monoclinic PuK2Cl6 (C2/m, No. 12) was studied in PBEsol+U+D4, where its net magnetization equals 0.44 μB/atom. Within BLYP, hexagonal ZnCdMgTe3 (P63mc, No. 186) is found to have a reciprocal of the direction-averaged inverse hole effective mass of 0.252 mₑ. cubic InCuF4 (P-43m, No. 215) (4 GPa) was studied in GGA-PBEsol, where its average volume per atom equals 15.7 Å^3/atom. orthorhombic CrZr5 (Cmmm, No. 65) was studied in GGA-PBEsol (remark: doubtful: it relaxed to a cell whose proportions differ from the given one's by over 8%), where its calculated Eg equals 0.00 eV. tetragonal Pb3Au4La (P4/mmm, No. 123) was studied in HISS, where its calculated Eg equals 0.00 eV. PbN3Cl (P21/m) was studied in GGA-PBEsol (remark: doubtful), where its electron band mass equals 0.99 mₑ. Within r²SCAN+D3(BJ), TeSeO4 (C2) (remark: doubtful: it includes the strain energy of another functional's geometry) is found to have an energy relative to the ordered Pmmn structure of -7.621 meV atom⁻¹. orthorhombic Ir4SiGe (Pmn21, No. 31) (at the lattice parameters of Co4SiGe) was studied in SevenNet-0 (machine-learned potential), where its polycrystalline shear modulus in the Voigt-Reuss-Hill approximation equals 145.3 GPa, its E_VRH equals 401.8 GPa, its Poisson's ratio (Hill) equals 0.383, its longitudinal sound velocity vl (polycrystalline) equals 5.969 km/s, its transverse sound velocity vt of the polycrystalline aggregate equals 2.602 km/s and its Debye temperature from elastic constants equals 390.8 K. triclinic C16H22N2O4S (P1, No. 1) (4 GPa) was studied in HISS, where its electron band mass equals 0.73 mₑ. TiCo6Al6 (Immm) (+2% biaxial strain in the (001) plane, other dimensions held) was studied in GGA-PBEsol, where its net magnetization equals 0.26 μB/atom. orthorhombic Nb3Ti3Ge4 (Amm2, No. 38) was studied in BEEF-vdW, where its calculated Eg equals 0.00 eV. orthorhombic La4SSe5 (Immm, No. 71) was studied in AM05, where its electron band mass equals 0.44 mₑ. C4H4N8 (P21/c) (at 6 GPa) was studied in HSE06+D3(BJ), where its calculated Eg equals 3.04 eV. cubic Ag (Im-3m, No. 229) (7.5 GPa) was studied in GGA-PBEsol, where its average volume per atom equals 15.9 Å^3/atom. In the lab, Ag (Fm-3m) at ambient pressure shows a volume of 17.05 Å³/atom (293 K, diffraction). Within PET-MAD-S 1.6 (machine-learned potential), Y3ZnGa2 (P4/mmm) is found to have an average volume per atom of 22.7 Å^3/atom. chalcopyrite CdSiAs2 (I-42d, No. 122) (1 GPa) was studied in HSE, where its cell parameter a equals 5.889 Å, its c-axis lattice parameter equals 10.89 Å, its mass density equals 5.108 g/cc, its mean nearest-neighbour (NN) spacing equals 2.424 Å, its shortest As–X distance (X in the first shell) equals 2.352 Å and its maximum first-shell bond length around arsenic equals 2.638 Å. When CdSiAs2 (chalcopyrite, I-42d) at ambient pressure is measured, a = 5.884, c = 10.882 Å (298 K) and the density is 5.117 g/cm³ (X-ray).